At the r2SCAN level, ordered Ba0.5Ca0.5S in P6_3/mmc, hexagonal shows a total magnetic moment per atom of 0.00 μ_B/atom.

According to r2SCAN, Ti3SiC2 in P63/mmc has a rigidity modulus of 149 GPa and a modulus of elasticity of 356 GPa. In experiments on it, the shear modulus is 142 GPa (polycrystal) and the Young's modulus is 340 GPa (298 K).

At the r2SCAN level, Be3SiB2 in P4_2/nmc, tetragonal shows a mass density of 2.48 g/cm³, an energy relative to the most stable decomposition products of 5 meV atom⁻¹ and an energy of cohesion of 4.80 eV/atom.

At the r2SCAN level, Ca2Al5F19 in P21/m shows a rigidity modulus of 57 GPa and a modulus of elasticity of 130 GPa.

According to r2SCAN, MnCo3Ga4 in Im-3m (no spin) has an atomic volume of 11.7 Å^3/atom.

According to r²SCAN+U, Cu2NiWO5 in P-1, triclinic has a mass density of 7.14 g/cm³.

At the r²SCAN+rVV10 level, CoAl2Se4 in P21/m shows an E_f of -0.78 eV/atom.

At the r2SCAN level, NaCuMn2Se3 in Cmcm, orthorhombic shows a mass density of 4.63 g/cm³, an energy relative to the most stable decomposition products of 37 meV atom⁻¹ and an energy of cohesion of 3.57 eV/atom.

According to r²SCAN+rVV10, Sn3Bi2 in R-3m, rhombohedral has an atomic volume of 36.1 Å^3/atom.

At the r2SCAN level, ordered Co2Ge0.5Si0.5 in Pbam, orthorhombic shows an E_f of -0.14 eV/atom.

According to r²SCAN+rVV10, Ti2O3(TeO3) in P2_1, monoclinic has an E_f of -2.57 eV/atom.

At the r²SCANh level, thio-LISICON Li4GeS4 shows a calculated minimum direct band gap of 3.71 eV, a mass density of 2.27 g/cm³ and an energy relative to the most stable decomposition products of -23 meV atom⁻¹. In experiments on Li4GeS4 (Pnma), the band gap is 4.13 eV (orthorhombic) and the density is 2.255 g/cm³ (orthorhombic, X-ray density).

At the r2SCAN level, Y3SiN4F(0001) in P6_3mc, hexagonal (remark: may be polar) shows a surface energy γ of 1.45 J/m².

According to r2SCAN, TaCoSi2 in P4/nmm, tetragonal has a mass density of 9.21 g/cm³, an energy relative to the most stable decomposition products of 167 meV atom⁻¹, an energy of cohesion of 5.89 eV/atom and a N(E_F) of 0.24 per eV per atom.

According to r2SCAN, FeNi(100) in Pmma, orthorhombic has a work function φ of 4.89 eV.

At the r2SCAN level, VCrGe2 in Cmmm, orthorhombic shows an atomic volume of 16.4 Å^3/atom.

According to r²SCAN+U, Cs4Li2Cu4CoAlF24 in P2/m has a rigidity modulus of 29 GPa and a modulus of elasticity of 74 GPa.

At the r2SCAN level, CaC2As2 in P-1 shows a total magnetic moment per atom of 0.00 μ_B/atom.

At the r2SCAN level, LaRhAl4Si2 in P4/mmm, tetragonal shows a compression modulus of 106 GPa.

At the r2SCAN level, Y2TiN2 in P1, triclinic shows a total magnetic moment per atom of 0.00 μ_B/atom.

According to r2SCAN, MnBe(310) in Pm-3m, cubic has a surface energy γ of 2.46 J/m².

According to r²SCAN+U+rVV10, CuCoO3 in P-1 has a rigidity modulus of 85 GPa and a modulus of elasticity of 224 GPa.

At the r2SCAN level, Ti3Cr2PdGe3 in Amm2, orthorhombic shows an E_f of -0.50 eV/atom.

At the r2SCAN level, SrZr2NbN5 in C2/m shows an atomic volume of 13.1 Å^3/atom.